Simulation summary

Within DFT-PBEsol, La6UO12 in R-3 is found to have a unit-cell parameter a of 10.39 Å and a unit-cell parameter c of 9.909 Å. In the lab, it shows a = 10.468, c = 9.982 Å (diffraction).
Within DFT-HSE06, Pd substituting for Si (12-fold site) in TiSi2 in C2/c (1 in 20) (remark: doubtful: it includes the strain energy of another functional's geometry) is found to have a ΔE_sub of 0.0 eV.
Within r2SCAN+D3(BJ), Zr substituting for La in LaScGeO5 in C2/c (1 in 4) is found to have a total magnetization of the cell of 1 Bohr magnetons and a largest on-site spin moment of 0.425 Bohr magnetons.
Within rVV10, I(Te) in TaSiTe in P4/nmm (1 of 8 replaced) is found to have a ΔE_sub of 0.3 eV.
RbKTlFeO4 in I-4 was studied in N12 (remark: not the ground state), where its G_VRH equals 13.10 GPa, its Hill-averaged Young's modulus equals 35.73 GPa, its stiffness matrix element C11 equals 90.68 GPa, its stiffness matrix element C12 equals 33.28 GPa, its stiffness matrix element C13 equals 41.52 GPa and its stiffness matrix element C33 equals 38.09 GPa.
Within SOGGA, Ta(Co) in beta-cobalt aluminide (1 of 16 replaced) (remark: doubtful: it includes the strain energy of another functional's geometry) is found to have a ΔE_sub of 3.2 eV.
CaGe2As2 in R-3m was studied in r2SCAN+rVV10, where its cell volume per atom equals 22 Å^3/atom.
ordered Na0.625Li0.375 in Im-3m was studied in PET-OMat-S (machine-learned potential), where its cell volume per atom equals 30 Å^3/atom.
A (001) slab of InMnI3 in C2/m (10.6-Å-thick slab) was studied in HSE12 (remark: not the ground state), where its calculated band gap equals 3.6 eV.
Within DFT-r2SCAN, Lu substituting for Sr in Sr2ScSbO6 in I4/m (1 in 8) is found to have a unit-cell parameter a of 5.650 Å, a unit-cell parameter c of 8.159 Å, an average distance from the impurity site to the 12 nearest atoms of 2.732 Å and a change in average atomic volume of -0.012 %.
The (110) surface of HgZnSe2 in I-42d (10.4 Å film) was studied in DFT-HSE06, where its γ_surf equals 0.3 J/m2.
Sn(Sb) (10-fold site) in Ni5Sb2 in P-1 (1 of 8 replaced) was studied in DFT-PBEsol, where its DOS near EF (about ±0.4 eV) equals 0.750 states/eV per atom.
A neutral Rh vacancy in BaRhPt2Ga4 in R-3m (32-atom cell) was studied in r2SCAN+SOC, where its DOS near EF (about ±0.4 eV) equals 0.385 states/eV per atom.
Br(S) (site 2 of 7) in TaW3S7Se in Cm (1 of 14 replaced) was studied in r2SCAN+D3(BJ), where its unit-cell parameter a equals 25.12 Å, its b equals 3.229 Å, its unit-cell parameter c equals 5.598 Å, its average distance from the impurity site to the 3 nearest atoms equals 2.595 Å and its change in average atomic volume equals -0.732 %.
Within DFT-r2SCAN, ordered InAs0.6P0.2Sb0.2 in P1 is found to have a ρ of 5.424 g/cc, an average nearest-neighbour interatomic distance of 2.625 Å, a unit-cell parameter a of 6.158 Å, a b of 7.532 Å, a unit-cell parameter c of 7.540 Å and an average distance between As and its 4 nearest neighbours of 2.652 Å.
Ti(Ta)^{×} (8-fold site) in TiTa in P4/mmm (32-site supercell) was studied in r2SCAN+SOC, where its DOS near EF (about ±0.4 eV) equals 1.605 states/eV per atom.
H(N) (site 6 of 6) in HfZr4NbN6 in P3m1 (1 of 18 replaced) was studied in DFT-HSE06, where its DOS near EF (about ±0.4 eV) equals 0.243 states/eV per atom.
A (100) slab of W3CrB4 in Imm2 (7.7-Å-thick slab) was studied in DFT-HSE06, where its calculated band gap equals 0.0 eV.
Within DFT-PBEsol, a (110) slab of CoNi2Zn in P4/mmm (7.1-Å-thick slab) is found to have an E_vac − EF of 4.8 eV.
A (100) slab of Ca2MgAsSb in Cmc21 (4.4-Å-thick slab) was studied in HSE12s+SOC, where its ionization potential equals 3.7 eV.
Within rVV10, Mn(Sb) (site 2 of 2) in GST124 (GeSb2Te4) in R3m (1 of 8 replaced) (remark: doubtful: the moment doesn't fit the electron count, so bands are partly filled on this k-mesh) is found to have a total magnetization of the cell of 4.57 Bohr magnetons and a largest on-site spin moment of 4.188 Bohr magnetons.
Within DFT-r2SCAN, the (11-20) surface of RbY2TlS4 in P-6m2 (6.0 Å film) is found to have a γ_surf of 0.7 J/m2.
Pt(Ir) in A15 V3Ir (Pt doping level: 25%) was studied in vdW-DF, where its DOS near EF (about ±0.4 eV) equals 0.943 states/eV per atom.
Within DFT-HSE06, the (110) surface of AgIn5 in P4/mmm (4.6 Å film) is found to have an E_vac − EF of 4.0 eV.